First-principles data

When AgCu2In2Pd3 (No. 160) is calculated with optPBE-vdW (remark: doubtful: it includes the strain energy of another functional's geometry), the energy of formation is -0.23 eV/atom.
When ZnIn4P4Se (R3m) (+1.6% biaxial strain in the (0001) plane) is calculated with DFT (PBEsol), the volume is 25.5 Å³/atom.
When GeMnO2 (No. 36) (ε_biax = +2% in the (010) plane) is calculated with rev-vdW-DF2 (remark: doubtful), the hole mass (harmonic mean over directions) is 1.810 m_e.
We ran r²SCAN+rVV10 on C3H5N3O8 (Cmc21) (-1.5% biaxial strain in the (001) plane) and found that its volume is 9.5 Å³/atom. In the lab, unstrained C3H5N3O8 (Cmc21) shows a volume of 10.48 Å³/atom (293 K, diffraction).